Calculated properties

r²SCAN run on Nb4Re in R-3m, (11-26) surface finished: surface energy = 2.85 J/m²
HSE06+D3 run on chalcopyrite ZnSnAs2 finished: calculated band gap = 0.91 eV [experiment: band gap 0.7 eV (polycrystal, thermal gap from Arrhenius slope of high-temperature conductivity)]
DD-RSH-CAM run on AgCd2AlS4 in No. 31, against: CdS finished: calculated band gap by DD-RSH-CAM = 3.31 eV
r2SCAN+rVV10 run on Na2HgSiTe4 in No. 5 finished: density = 5.08 g/cm³, energy above competing phases = 45 meV/atom, cohesive energy = 2.73 eV/atom
r2SCAN+rVV10 run on K2TeSe2 in No. 36 finished: energy of formation = -0.98 eV per atom
HSE06 run on Cu3VSe2S2 in No. 35 finished: calculated band gap = 1.83 eV
r²SCAN run on Sr3Ga2O6 in No. 12 finished: net moment = 0.00 μB per atom
r²SCAN run on alpha-Si3N4 in No. 159, sodium at an interstitial site (Na_i) finished: binding energy of one added Na atom = -2.55 eV, voltage for one added Na atom = -2.55 V, volume that one added Na atom takes up = 4.3 Å³, change of the cell's net moment with one Na atom added = 0.00 μB
HSE06 run on NaZn2GaTe4 in No. 121 finished: calculated least direct gap = 1.98 eV
r²SCAN run on Sm2Ta3O8S2 in No. 55, (021)-oriented surface (remark: 4f levels left out) finished: ionization potential = 4.39 eV
r2SCAN+U run on double perovskite Ca2CoTeO6, element: O, face: (0 0 1) finished: energy of a vacancy of O in a face = 2.77 eV
HSE06 run on BaEr2Se4 in No. 62 (remark: 4f levels left out) finished: calculated least direct gap = 2.10 eV, calculated band gap with spin-orbit coupling = 1.99 eV
r2SCAN+rVV10 run on LiCuCl4 in No. 14, (001)-oriented surface finished: ionization potential = 7.94 eV
r2SCAN+rVV10 run on La2PI2 in No. 164 finished: energy of formation = -1.83 eV per atom
the study of adsorption in HSE06+D4 (starting from r2SCAN's structures) run on Nb5W3 in No. 160, (11-20)-oriented surface finished: adsorption energy of N by HSE06+D4 = -2.95 eV, adsorption energy of O by HSE06+D4 = -2.51 eV, adsorption energy of N less that of O by HSE06+D4 = -0.447 eV
r²SCAN run on CaFe31 in No. 225 finished: largest atomic moment = 2.83 μB, magnetisation = 2.45 T, size of the spin polarisation at Fermi level = 73 %, lead of parallel spins over the best other order = 38 meV per magnetic atom